| formula | symmetry | case | experiment | theory | remark | computed band gap [eV] |
|---|---|---|---|---|---|---|
| monoclinic AgPS3 | C2/m | - | - | PBE | - | 1.26 |
| SnO (tin(II) oxide) | - | atomically thin sheet | - | PBEsol | - | 2.95 |
| trigonal LaInS3 (lanthanum indium sulfide) | P3m1 | - | - | PBE | - | 1.39 |
| tetragonal KLaMg2O4 (potassium lanthanum magnesium oxide) | P4/mmm | ε_biax = +3% in the (001) plane | - | HSE06@PBE | - | 2.63 |
| orthorhombic W2TaN3 (tungsten tantalum nitride) | Immm | - | - | LDA (VWN) | - | 0.00 |
| Sn2SeTe | P4/mmm | on the lattice of Ge2SeTe | - | rSCAN | - | 0.00 |
| PtHfSeSTe2 | - | atomically thin sheet | - | HSE06 | doubtful: the step to a band edge, which was taken from another method's bands, may not hold here | 0.00 |
| CdI2-type VCl2 | P-3m1 | - | - | HSEsol | not the ground state | 3.83 |
| tetragonal Pd3Bi2AlCl2 (palladium bismuth aluminum chloride) | I-4m2 | - | - | r2SCAN+rVV10 | - | 0.00 |
| spinel magnesium indate | - | at p = 1.5 GPa | - | HSE06@PBE | - | 3.51 |
| monoclinic As2Se3 (arsenic(III) selenide) | C2/m | uniaxial strain ε = +2% along [001] | unstrained As2Se3 (amorphous): optical gap = 1.8 eV (approximate) | HSE06@PBE | doubtful: the k-points may have missed a band edge, or a crossing of bands | 0.97 |
| CuPt-ordered Ga2PAs | R3m | - | Ga2PAs (alloy, F-43m): band gap = 2.0 eV (300 K) | PBE | - | 0.72 |